* double perovskite Ca2CoTeO6(010) surface, 5.6 Å thick film: DFT-r2SCAN ionization energy 5.55 eV
* NaC4N3 (P-1), boron-for-carbon substitution (site 2 of 4), x_B = 6.25%: DFT-HSE06 calculated max. energy gap near E_F 3.689 eV, calculated electronic gap between occupied and empty levels 1.056 eV, total magnetic moment per cell 1 μB, maximum spin magnetic moment on a single atom 0.342 μB
* Cr3HfTi2N6 (P3m1), neutral vacancy on the nitrogen sublattice (site 4 of 6), 48 atoms per supercell: BEEF-vdW DOS within ~0.4 eV of E_F 0.413 states/eV per atom, spin polarisation of the electronic states near the Fermi level 8.30 %, total magnetic moment per cell 30.07 μB, maximum spin magnetic moment on a single atom 2.592 μB
* ordered HgSe0.5S0.5 (Cm): Stillinger-Weber (force field) shear sound speed (polycrystalline) 1.631 km s⁻¹, θ_D^el 182.7 K
* MgHfTi2C (P4/mmm), neutral vacancy on the hafnium sublattice, 30-atom supercell, referenced to the pure elements: SCAN (remark: doubtful: it includes the strain energy of another functional's geometry) formation energy E_f 3.69 eV
* L12 Pt3In (Pm-3m), bismuth-for-platinum substitution, x_Bi = 4.17%: DFT-r2SCAN DOS within ~0.4 eV of E_F 0.483 states/eV per atom
* TiPtCoCu (P21/m): SCAN+rVV10 (remark: doubtful: the average over energy may be far from the value at the Fermi level itself, and can even change the other way) DOS within ~0.4 eV of E_F 0.743 states/eV per atom
* LiZrRhPb (F-43m): PET-OMat-S (machine-learned potential) (remark: without LO-TO splitting) highest phonon wavenumber at q = 0 (without LO–TO splitting) 351 cm-1
* BiSO3F (P21/m), (010) surface, 3.5 Å film: DFT-HSE06 ionization energy 6.98 eV
* ScAl5N6 (P-4m2): DD-RSH-CAM calculated max. energy gap near E_F 4.669 eV, calculated electronic gap between occupied and empty levels 4.669 eV
* TiNb, (110)-oriented film, ~10 Å thick, outermost Nb replaced by Ta: DFT-r2SCAN DOS within ~0.2 eV of E_F 1.630 states/eV per atom
* ordered Mg0.5Zn0.5Ag (Fm-3m): vdW-DF3-opt2 DOS within ~0.2 eV of E_F 0.260 states/eV per atom, mean carrier speed at the Fermi energy 13.47 10⁵ m/s
* Ta3Nb4N7 (P3m1), bismuth-for-tantalum substitution (site 3 of 3), x_Bi = 16.7%: vdW-DF2 (remark: doubtful) total magnetic moment per cell 0.148 μB, maximum spin magnetic moment on a single atom 0.034 μB
* TiPo(11-20) surface (P63/mmc), 9.3 Å thick film: DFT-HSE06 (remark: doubtful: it includes the strain energy of another functional's geometry) surface formation energy 0.55 J m⁻²
* ZrNbV4 (F-43m): DFT-r2SCAN DOS within ~0.4 eV of E_F 1.577 states/eV per atom
* Pd2Ni(110) surface (Immm), 10.8 Å thick film: PET-OMat-S (machine-learned potential) surface formation energy 1.44 J m⁻²
* ordered PtS0.8SeTe0.2 (P3m1), neutral vacancy on the platinum sublattice (site 2 of 5), 45-atom supercell, referenced to the pure elements: optB88-vdW (remark: doubtful: it includes the strain energy of another functional's geometry) formation energy E_f 3.15 eV
* Fe5Pt4Pd (C2/m), neutral palladium antisite on the platinum site (next to 8 Fe and 4 Pt), 30-atom supercell, referenced to the pure elements: PET-OMat-S (machine-learned potential) formation energy E_f 0.31 eV
* Zr2Ti2C3(001) surface (C2/m), 15.8 Å thick film: WC DOS within ~0.2 eV of E_F 0.615 states/eV per atom
* Ag3SiTe4 (I-42m): DFT-HSE06 DOS within ~0.4 eV of E_F 0.472 states/eV per atom
* Mn3WO6 (R3): DD-RSH-CAM calculated max. energy gap near E_F 4.128 eV, calculated electronic gap between occupied and empty levels 4.128 eV, maximum spin magnetic moment on a single atom 4.488 μB; vs experiment: ordered moment 4.2 μB (Ni3TeO6-type, for Mn, 5 K, neutron powder diffraction)
* EuRhAl4Ge2 (P4/mmm): DFT-PBEsol net magnetic moment μ 0.86 Bohr magnetons per atom
* MgSc2Pd3 (P4/mmm): PBEsol+DMFT maximum long-time d-shell magnetic moment in the paramagnetic phase 0.017 μB, instantaneous d-shell moment (maximum over sites) 0.737 μB, quasiparticle mass enhancement 1.006
* Yb2Pd2In (P4/mbm), magnesium-for-indium substitution, 1 out of 6: HSEsol (remark: doubtful) DOS within ~0.4 eV of E_F 0.375 states/eV per atom